formula, symmetry, case, functional, remark, result, expt.
Pd2TlSe3, No. 164, "Ge substituting for Tl, 1-in-6 replacement", BEEF-vdW, doubtful, computed maximum gap around the Fermi energy 0.288 eV, -
TaW, No. 227, "(1 1 0) slab, 6.8 Å thin film", r²SCAN, -, work function 4.82 eV, -
BaYAgSSe2, No. 63, "neutral Y on the Ag site, periodic cell with 36 atoms", optPBE-vdW, "doubtful: the moment doesn't fit the electron count, so bands are partly filled on this k-mesh", total spin moment per cell 1.248 Bohr magnetons; largest atomic spin magnetic moment 0.316 Bohr magnetons, -
Cd6SSe3Te2, No. 6, "Bi substituting for Te (site 1 of 2), 1-in-8 replacement", HSE06, doubtful, computed maximum gap around the Fermi energy 0.238 eV; computed electronic gap between occupied and empty levels 0.238 eV, -
alpha-NaVO3, No. 15, -, r²SCAN, -, volume per atom 13.9 Å³/atom, NaVO3 (Cc): volume 13.74 Å³/atom (diffraction)
Rb2FeI4, P21, "neutral Rb vacancy (7-fold site), 28-atom cell", HSE06, -, total spin moment per cell 17 Bohr magnetons; largest atomic spin magnetic moment 3.868 Bohr magnetons, -
Pd8Al2Sb, C2/m, "(100) surface, 6.6 Å film", HSE06, -, work function 4.53 eV, -
LiCu2TaSe2S2, No. 3, -, GGA-PBEsol, -, static dielectric constant ε_0 6.0, -
Ga7NAs6, No. 119, "In substituting for Ga (site 2 of 4), 1-in-14 replacement", TM, doubtful: it includes the strain energy of another functional's geometry, substitution energy E_sub 0.54 eV, -
La2FeCoCGe2, No. 8, "(0 1 0) slab, 6.0 Å thin film", HSE06, -, electronic DOS in a window of about ±0.2 eV centered on the Fermi energy 0.509 states/eV per atom, -
YPd8Ga4, No. 12, "Hg substituting for Ga, 1-in-8 replacement", r²SCAN, -, electronic DOS in a window of about ±0.4 eV centered on the Fermi energy 0.382 states/eV per atom, -
L12 VPd3, -, "Bi substituting for Pd, 1-in-24 replacement", GGA-PBEsol, -, unit-cell edge length a 3.870 angstrom; ⟨d⟩ from the doped site to its 12 NNs 2.817 angstrom; relative variation of the volume per atom 2.615 %, -
SnGe2SeTe2, No. 8, "(0 1 0) slab, 8.4 Å thin film", optB86b-vdW, -, ionization energy 4.63 eV, -
CaRuSn, No. 129, "(1 0 0) slab, 13.5 Å thin film", BLYP, -, electronic DOS in a window of about ±0.2 eV centered on the Fermi energy 0.594 states/eV per atom, -
La2PtGa, No. 11, "(0 1 0) slab, 10.8 Å thin film", r²SCAN, -, γ_surf 0.94 J m⁻², -
HgSe, No. 62, "sheet, 1-layer", r2SCAN+D3(BJ), doubtful: it relaxed to a cell whose proportions differ from the given one's by over 8%, conduction band minimum below the vacuum level 4.02 eV, -
ordered Zr0.75Ti0.25S2, -, "neutral S vacancy (next to 3 Zr) in a sheet, 36-site supercell, all Δμ = 0 relative to the elemental phases", r2SCAN+D3(BJ)-ATM, doubtful: it includes the strain energy of another functional's geometry, E_form 3.35 eV, -
La10Co2InSn, No. 139, -, SevenNet-l3i5 (machine-learned potential), -, E_form -0.30 eV atom⁻¹, -
CaY5Se6, No. 12, -, PET-OMat-S (machine-learned potential), -, volume per atom 24.2 Å³/atom, -
ordered CdS0.2Se0.4Te0.4, No. 8, -, GGA-PBEsol, -, lowest optical-branch frequency at the BZ center (negative for an imaginary mode) 31.27 cm-1, -
Ti6In2N, No. 225, "(1 1 1) slab, 4.8 Å thin film", GGA-PBEsol, -, work function 4.59 eV, -
corundum-type Ti2O3, -, "Si substituting for O, 1-in-24 replacement", HISS, -, electronic DOS in a window of about ±0.4 eV centered on the Fermi energy 0.002 states/eV per atom, -
Ti4SbN2S, No. 187, -, PET-MAD-S 1.6 (machine-learned potential), -, volume per atom 13.4 Å³/atom, -
UCoP2, No. 129, "(1 0 0) slab, 7.3 Å thin film", GGA-PBEsol, -, work function 3.97 eV, -